Calculated properties

In2GaAl2As5 in R3m, (11-20) surface, 4.1 Å film by PBE+D3(BJ) -> ionisation energy 5.27 eV
Co3NiRh in Imm2 by GGA-PBEsol -> magnetization M 1.25 μB/atom
GeN8SiSn2Zn4 in P1 by PBE+D3 (remark: doubtful: it includes the strain energy of another functional's geometry) -> heat of formation -0.24 eV per atom
tetragonal thallium monoselenide(101) slab, 5.4 Å thick film by r²SCAN -> nearest-neighbor distance averaged over all atoms 2.798 Å, distance between the top and bottom atomic planes of the slab 2.795 Å, min. internuclear distance 2.674 Å
LaNbO8TaY in C2 by GGA-PBE -> atomic volume 13.3 Å^3/atom
monoclinic gallium telluride, two-dimensional structure, 2 layers thick by optB88-vdW -> calculated electronic band gap 0.98 eV; vs lab value: GaTe (C2/m): band gap = 1.67 eV (nanostructure, 4 layers, room-temperature photoluminescence peak)
AlAsGa3N3 in Pm by GGA-PBE (remark: doubtful: it includes the strain energy of another functional's geometry) -> energy relative to the composition-weighted average of Ga3AlN4 and Ga3AlAs4 in their Pm forms 271.0 meV/atom
CdI2-type iron(II) iodide, two-dimensional structure, 1L by LDA (VWN) (remark: not the ground state) -> magnetization M 1.33 μB/atom
As2Cu2Sr in P-3m1, sulfur dopant on an arsenic site (S_{As}), 8.33% S doping by LDA -> average DOS within approximately ±0.4 eV of the Fermi level 0.622 states/eV per atom
Sn, (001) film, about 9 Å thick, with As for the outermost Sn by LDA -> average DOS within approximately ±0.2 eV of the Fermi level 0.624 states/eV per atom
S3SeZn4 in P-43m by GGA-PBE -> highest Gamma-point phonon wavenumber of the calculated cell 294.8 cm-1, energy relative to the composition-weighted average of ZnS and ZnSe in their F-43m forms 7.960 meV/atom
HfSi4TiZr2 in Pm by GGA-PBE -> atomic volume 16.9 Å^3/atom